Simulation summary

According to HSE06, Li2MgGeO4 (P4122) has a computed energy gap of 6.2 eV. As measured, Li2MgGeO4 (orthorhombic Pmn2_1, Pmn21) has a band gap of 5.47 eV (powder, 300 K, diffuse reflectance spectroscopy).

According to r2SCAN, cubic WN (tungsten mononitride) (#221) has a magnetic moment of 0.0 μ_B/atom.